crystal & space group & case & theory & remark & calculated electronic band gap [eV] & measured \\
\hline
Mn3Co6In2Sb & P-3m1 & - & r²SCAN & - & 0.0 & - \\
Cd2SSe & Pmc21, No. 26 & Pmc21 order with 67% unlike pairs & GGA-PBE & - & 0.8 & - \\
MoSeTe & Pm, No. 6 & - & HSE06@PBE & - & 1.1 & - \\
Pb4Pt & P4/nbm, No. 125 & -2.25% biaxial strain in the (100) plane, other dimensions held & GGA-PBEsol & - & 0.0 & unstrained Pb4Pt (P4/nbm): band gap 0 eV (a metal, no gap) \\
NiNaO2 & Cmcm, No. 63 & no spin & GGA-PBEsol & - & 0.0 & - \\
TiSnSrBaO6 & Pmm2, No. 25 & - & GGA-PBEsol & doubtful & 2.8 & - \\
Ge3Si3N8 & Pm, No. 6 & -2% uniaxial strain along [001] & PBE0@PBE & - & 5.6 & - \\
NbTa3 & P2/m & - & DFT-LDA & - & 0.0 & - \\